## KLiSe (P4/nmm), +1.6% uniaxial deformation along [100], cell otherwise fixed
r2SCAN+D3(BJ) results
lowest zone-centre optic mode frequency (negative when imaginary): 92.67 1/cm
mean high-frequency relative permittivity: 3.716
mean long-wavelength refractive index: 1.928

## Pb2TiSiO6 (Fm-3m)
mBJ results
hole conductivity effective mass (directional harmonic mean): 0.519 m_0

## WSnS$_{2}$Te$_{2}$ (Cm)
PBE+D3(BJ) results
heat of formation: -0.24 eV per atom

## YAu$_{2}$Si$_{2}$ (I4/mmm)
RPBE results
density of states within about 0.2 eV of the Fermi energy: 0.241 states/eV per atom

## InAuH$_{2}$O$_{4}$ (Pm)
PBEsol results
computed E$_{gap}$: 0.00 eV

## ordered Nb$_{0.5}$Ta$_{0.5}$ (Cmmm), with the lattice vectors of NbMo
PBEsol results
density of states within about 0.2 eV of the Fermi energy: 1.270 states/eV per atom
mean magnitude of the group velocity on the Fermi surface: 5.849 10⁵ m/s

## SnWO$_{5}$ (Cc)
MS2 results
electron effective mass m*: 1.33 m_0

## InLiO (P4/mmm), under biaxial strain of +4.5% in the (110) plane, other dimensions fixed
PET-OMAD-S (machine-learned potential) results
lowest zone-centre optic mode frequency (negative when imaginary): 117.2 1/cm

## InTe (Pnnm)
PBE results
bulk modulus K: 18 GPa
expt.: InTe (I4/mcm): bulk modulus 28.7 GPa (high-pressure diffraction)

## Cu$_{2}$Ni (I4/mmm)
PBE results
D$_{calc}$: 8.924 g/cm3
average nearest-neighbor distance: 2.517 angstrom
a-axis lattice constant: 2.537 angstrom
cell parameter along the c axis: 10.74 angstrom
average nearest-neighbor distance at the 12-coordinate Cu site: 2.541 angstrom

## ZnTe (F$\bar{4}$3m), +0.8% strain applied along the [001] axis
PBE results
D$_{calc}$: 5.416 g/cm3
average nearest-neighbor distance: 2.678 angstrom
shortest bond length from Te to its first coordination sphere: 2.678 angstrom
largest Te–ligand distance in the first coordination shell: 2.678 angstrom
average strain perpendicular to the loading direction: -0.269 %
expt.: unstrained ZnTe (F-43m): density 5.7 g/cm³ (300 K)

## HfZr$_{2}$SiO$_{8}$ (Pm)
PBEsol results
electron effective mass m*: 0.70 m_0

## Ti$_{4}$AlC$_{2}$Sb (P$\bar{6}$m2)
PBEsol results
heat of formation: -0.75 eV per atom

## Mg$_{2}$Ag$_{3}$In$_{3}$ (P$\bar{6}$m2), under biaxial strain of +1.2% in the (0001) plane
PBE results
computed E$_{gap}$: 0.00 eV

## ZrO2 (C2/m)
SevenNet-0 (machine-learned potential) results
E − E(Pnma): -106.8 meV atom⁻¹

## ordered Sn$_{0.2}$Si$_{0.8}$ (R$\bar{3}$m), under biaxial strain of +1.2% in the (10$\bar{1}$0) plane
GFN1-xTB (tight binding) results
strain energy per atom: 3.031 meV atom⁻¹
average in-plane stress (σ$_{xx}$ + σ$_{yy}$)/2 (tensile > 0): 1.665 GPa

## Sn$_{2}$PbSeTe$_{2}$ (P3m1)
r2SCAN results
remark: doubtful
electron effective mass m*: 0.17 m_0

## Co$_{2}$RuSi (Fm$\bar{3}$m)
LDA results
remark: doubtful
mean magnitude of the group velocity on the Fermi surface: 1.705 10⁵ m/s
spin polarization P close to the Fermi level: -57.26 %

## Al3Sb2Bi (I-4m2)
PET-OMat-S (machine-learned potential) results
lowest zone-centre optic mode frequency (negative when imaginary): 50.91 1/cm

## In$_{6}$P$_{4}$SbAs (Cm)
GFN1-xTB (tight binding) results
cell volume per atom: 27.8 Å^3/atom

## ZrAg (R$\bar{3}$m)
PBEsol results
density of states within about 0.2 eV of the Fermi energy: 1.049 states/eV per atom
mean magnitude of the group velocity on the Fermi surface: 3.762 10⁵ m/s
E − E(P4/nmm): 216.7 meV atom⁻¹

## ordered Ca$_{2}$AsCl$_{0.2}$Br$_{0.8}$ (R$\bar{3}$m)
PBEsol results
heat of formation: -1.63 eV per atom

## 21R-SiC
GFN1-xTB (tight binding) results
E − E(P63mc): -2.02 meV atom⁻¹

## HfZrTi2Mo2N6 (Pm), -2% biaxial strain in the (001) plane
r2SCAN results
density of states within about 0.4 eV of the Fermi energy: 0.306 states/eV per atom
strain energy per atom: 12.80 meV atom⁻¹
average in-plane stress (σ$_{xx}$ + σ$_{yy}$)/2 (tensile > 0): -9.534 GPa

## TiWNb5Ru7 (#38)
PET-OMat-S (machine-learned potential) results
heat of formation: -0.18 eV per atom

## ordered Cd$_{0.25}$Zn$_{0.75}$Se$_{0.5}$Te$_{0.5}$ (Pm), under biaxial strain of +1.2% in the (001) plane
PBEsol results
electron effective mass m*: 0.07 m_0

## KLiTe (P4/nmm), under biaxial strain of +2% in the (001) plane
LDA results
computed minimum direct band gap: 2.174 eV

## Ga$_{2}$AlAs$_{3}$ (Imm2), -0.8% strain applied along the [010] axis
PBEsol results
cell volume per atom: 22.9 Å^3/atom

## YScTa$_{2}$O$_{8}$ (P2), under biaxial strain of -0.75% in the (010) plane
r2SCAN results
largest O–ligand distance in the first coordination shell: 2.342 angstrom
strain perpendicular to the (010) plane: 0.781 %

## FeMoPPb (Pm)
PET-OMat-S (machine-learned potential) results
heat of formation: 0.06 eV per atom

## zinc-blende InP
PBE results
Hill-averaged shear modulus G$_{H}$: 31.78 GPa
isotropic Young's modulus in the Voigt–Reuss–Hill (VRH) scheme: 81.19 GPa
E − E(R$\bar{3}$m): -105.4 meV atom⁻¹
expt.: shear modulus 34 GPa, Young's modulus 89 GPa

## Sn$_{2}$PI (Pmc2$_{1}$)
LDA results
remark: doubtful: it includes the strain energy of another functional's geometry
heat of formation: -0.10 eV per atom